Calculations on MgGa2SiAs4 (I-4, #82) with r2SCAN+rVV10 yield a V/N of 23 A^3/atom.
Calculations on sodium zinc phosphide (Na4ZnP2) (R-3m, #166) with r²SCAN yield a V/N of 25 A^3/atom.
With r²SCAN, we obtain for zinc indium selenide (ZnIn2Se3) (R3m, #160) a V/N of 28 A^3/atom.
With r²SCAN, we obtain for Li3In2GaTe6 (I-42d) a V/N of 32 A^3/atom.
Calculations on intermetallic CsAg (Fm-3m, #225) with r2SCAN+rVV10 yield a V/N of 52 A^3/atom.
Calculations on iridium germanide (IrGe) (P6_3/mmc, #194) with r²SCAN yield a V/N of 16 A^3/atom. Experimentally, IrGe (Pnma) has a volume of 15.37 Å³/atom (diffraction).
With HSE, we obtain for Cu2GeO3 (Cm, #8) (spin-unpolarized) a V/N of 11 A^3/atom.
With r2SCAN+U, we obtain for potassium barium copper oxide (K2BaCu2O3) (Amm2, #38) a V/N of 19 A^3/atom.
With r2SCANh, we obtain for TaWSi4 (P4/mmm) a V/N of 14 A^3/atom.
Calculations on intermetallic TaWMo2 (Fm-3m, #225) with r²SCAN yield a V/N of 16 A^3/atom.
Calculations on potassium silver gold sulfide (K2AgAuS2) (C2/m, #12) with r2SCANh yield a V/N of 33 A^3/atom.
With r2SCAN+rVV10, we obtain for BaAg2GeTe4 (I222) a V/N of 32 A^3/atom.
With r²SCAN, we obtain for indium niobium sulfide (InNb3S6) (P-62m, #189) a V/N of 21 A^3/atom.
With r2SCAN+D4, we obtain for platinum diphosphide (R-3m, #166) a V/N of 17 A^3/atom. As measured, PtP2 (Pa-3) has a volume of 15.40 Å³/atom (diffraction).
With r2SCAN0, we obtain for Cs2Hf3O6(O2) (P2_1/m, #11) a V/N of 21 A^3/atom.
With HSEsol, we obtain for magnesium selenate (Imma, #74) a V/N of 11 A^3/atom.
Calculations on CoPTe (P2_13, #198) with r²SCAN yield a V/N of 17 A^3/atom.
Calculations on ditungsten trioxide (R-3c, #167) with r2SCAN+U yield a V/N of 12 A^3/atom.
With r²SCAN, we obtain for lutetium yttrium carbide (Lu3YC3) (R3c, #161) a V/N of 16 A^3/atom.
Calculations on ordered Hf0.5Ti0.5O2 (P-1, #2) with r2SCAN+rVV10 yield a V/N of 11 A^3/atom.
Calculations on Cu3HgZn2GaGeTe8 (P-4, #81) with HSE yield a V/N of 29 A^3/atom.
With r²SCAN, we obtain for Ag2GeTe3 (Cc, #9) a V/N of 31 A^3/atom.
With GGA-PBEsol, we obtain for intermetallic OsIr3Al4 (Im-3m, #229) a V/N of 13 A^3/atom.
With r²SCAN, we obtain for sodium tin niobium oxide (Na2SnNb3O9) (C2/c, #15) (spin-unpolarized) a V/N of 13 A^3/atom.
With r2SCANh, we obtain for delafossite CuRhO2 (R-3m, #166) a V/N of 12 A^3/atom. In the lab, it shows a volume of 11.71 Å³/atom (diffraction).
With r²SCAN, we obtain for tungsten technetium germanide (W2Tc5Ge2) (Cmcm, #63) a V/N of 15 A^3/atom.
With r²SCAN, we obtain for Ag2MgSnTe4 (I-4) a V/N of 34 A^3/atom.
Calculations on tin bismuth antimonide (Sn2BiSb4) (R-3m, #166) with r²SCAN yield a V/N of 30 A^3/atom.
With GGA-PBEsol, we obtain for strontium platinum oxide (Sr4Pt6O19) (I23, #197) a V/N of 13 A^3/atom.
With r²SCAN, we obtain for cobalt platinum oxide (CoPt3O6) (P2_1/m, #11) a V/N of 12 A^3/atom.
With HSE, we obtain for gadolinium tungstate (Ia-3d, #230) a V/N of 20 A^3/atom.
Calculations on 2H-CrS2 (P63/mmc) with HSE06+D3 yield a V/N of 16 A^3/atom.